## Ba₂Y₂Ag₂SeS₅ (Cm)
DFT-PBEsol results
calculated band gap Eg: 0.87 eV

## BaSb2Al2O7 (R32), -2.4% uniaxial strain along [11-20]
DFT-PBEsol results
calculated band gap Eg: 3.25 eV

## Cu2B2SSe3 (C2)
DFT-r2SCAN results
calculated band gap Eg: 1.66 eV

## molybdenum triboride (MoB₃) (R3̄m), +2.4% biaxial strain in the (0001) plane
HSE12s results
calculated band gap Eg: 0.00 eV

## Ca3Sn2PbTe6 (C2/m)
DD-r2SCANH+SOC results
calculated band gap Eg: 0.20 eV

## Nb₃B₄ (Immm), -1.6% biaxial strain in the (100) plane
DFT-r2SCAN results
calculated band gap Eg: 0.00 eV
experiment: unstrained Nb3B4 (Immm): band gap = 0 eV (metallic, no gap)

## CaSiO2S (P4mm)
LAK results
calculated band gap Eg: 1.85 eV

## Sn₃S₂Se₄ (Cm), +0.5% biaxial strain in the (001) plane
vdW-DF-C09 results
calculated band gap Eg: 0.76 eV

## Pt₅Se₆Te₄ (P3m1), +2.25% uniaxial strain along [11-20], other dimensions held
HSE06+D3(BJ) results
calculated band gap Eg: 0.00 eV

## magnesium molybdate (MgMoO₄) (C2/c)
DFT-PBEsol results
calculated band gap Eg: 2.87 eV
experiment: MgMoO4 (C2/m): band gap = 4.97 eV (single crystal, optical absorption edge)

## ScGaN₂ (Cm), -1% uniaxial strain along [010]
DFT-HSE06 results
calculated band gap Eg: 3.09 eV

## CsYHgF₆ (P312), +2% uniaxial strain along [0001]
HSE12+SOC results
calculated band gap Eg: 5.91 eV

## SnSi₄GeC₄ (Cm)
DFT-HSE06 results
calculated band gap Eg: 0.00 eV

## Ag3Si (Cmmm)
DFT-HSE06 results
calculated band gap Eg: 0.00 eV

## InAl₄N₂P₃ (R3m)
DFT-HSE06 results
calculated band gap Eg: 0.59 eV

## NiRh₂Ga₃ (P4/mmm), on the lattice of IrRh2Ga3
DFT-HSE06 results
calculated band gap Eg: 0.00 eV